[r2SCAN] Ti4MgN5 [I4/m, #87]: specific surface energy of the easiest face in its most favourable termination = 1.45 J/m2, work function of the most stable termination of the lowest-energy surface = 2.74 eV
[HSE06] Bi2Ba2O5 [P2_1/c, #14]: minimum vertical separation between the two lowest conduction bands near the CBM (HSE06, up to 5 eV) = 0.85 eV
[r2SCAN+rVV10] SnHgAg2Te3S (010) [P1, #1]: surface energy γ = 0.35 J/m2
[r2SCAN] cubic BiAuCa: volume = 27.4 Å³ per atom [measured: volume 26.80 Å³/atom (diffraction)]
[r2SCAN] GaNi27Si26 [Pm-3m, #221]: shear elastic modulus = 27 GPa, Young modulus = 78 GPa
[r2SCAN+rVV10] Bi3Sn3La10 [P-62m, #189]: magnetic moment per atom = 0.40 μB per atom
[HSE06] ZnBiO3 [R3, #146]: calculated bandgap = 1.47 eV
[r2SCAN+rVV10] TcPd8Se15 [P1, #1] (remark: the magnetic order is undecided): magnetic moment per atom = 0.13 μB per atom
[r2SCAN] Pd5Tb2Ge2 [P4/mmm, #123]: formation energy = -0.90 eV atom⁻¹
[a search for surface states (r2SCAN+rVV10)] BeHgTe2 [I-42d, #122] (remark: may differ on a face or cut of like energy): calculated extent of unoccupied surface states into the band gap = 0.00 eV, calculated extension of filled surface states into the gap from the valence band edge = 0.00 eV, calculated total in-gap energy width of surface states = 0.00 eV
[DD-RSH-CAM with spin-orbit coupling] SbAsO4 [P21/m]: calculated bandgap = 5.88 eV
[r2SCAN+rVV10] Ag(AsF6)F [Pnma], (010) surface (remark: perhaps lowered by a distortion): surface energy γ = 0.19 J/m2
[RPBE] Pd12InBi3 [P4/mmm], (114) surface, slab: large: RPBE ΔE_ads(*C) = 2.93 eV
[r2SCAN+rVV10] delta-GaSe [P6_3mc, #186]: formation energy = -0.68 eV atom⁻¹ [measured: GaSe (phase not stated): formation enthalpy -38 kcal/mol (298 K)]
[r2SCAN, without spin-orbit coupling, averaged at 300 K, over all directions] AlCdCuS3 [C222_1, #20]: mean hole effective mass mh* = 2.49 m_0
[r2SCAN+rVV10] V7AuCu16Cs8Se32 [P1, #1]: shear elastic modulus = 10 GPa, Young modulus = 25 GPa
[r2SCAN+rVV10] HgCs [P-1, #2]: magnetic moment per atom = 0.00 μB per atom
[r2SCAN] ThY5N4 [C2/m, #12]: volume = 18.9 Å³ per atom
[r2SCAN] HfZr7 [Immm]: volume = 23.1 Å³ per atom
[r2SCAN] Nb2Ba5O10 [Cmc2_1, #36]: volume = 17.1 Å³ per atom
[the study of adsorption in HSE06+D4 (starting from r2SCAN's structures)] Ag2BaTlTe4 (001) [I4mm, #107] (remark: on one of two sides that nearly tie): CO adsorption energy (HSE06+D4) = -0.17 eV
[r2SCAN] LaPd6As4 [P-6m2]: volume = 17.3 Å³ per atom
[r2SCAN] Hg3Dy (21-30) [P6_3/mmc, #194]: surface energy γ = 0.75 J/m2
[r2SCAN] AlFe3 [P6_3/mmc, #194]: lowest antisite pair formation energy = 1.02 eV
[r2SCAN+rVV10] gamma-brass Cd8Ag5: bulk elastic modulus = 88 GPa
[r2SCAN] Gd2CF2 [P-3m1, #164]: shear elastic modulus = 68 GPa, Young modulus = 170 GPa
[r2SCAN] La4SiO2 [R-3m, #166]: volume = 24.2 Å³ per atom
[r2SCAN] Ca4LuO10B3 [Cm, #8] (remark: without LO-TO splitting): highest-frequency Γ mode without LO–TO splitting = 1367 cm^-1
[r2SCAN] Ir2Y5 [C2/c, #15]: formation energy = -0.69 eV atom⁻¹
[r2SCAN] NiHf2Ge [P2_1/m, #11]: shear elastic modulus = 78 GPa, Young modulus = 201 GPa
[r2SCAN+rVV10] SnTl2As2O6 [R-3m, #166]: volume = 16.0 Å³ per atom
[HSE06] Cu2C5NH12Br3 [P-1, #2]: calculated smallest direct band-gap energy Eg,dir = 3.73 eV, calculated Eg^SOC = 3.70 eV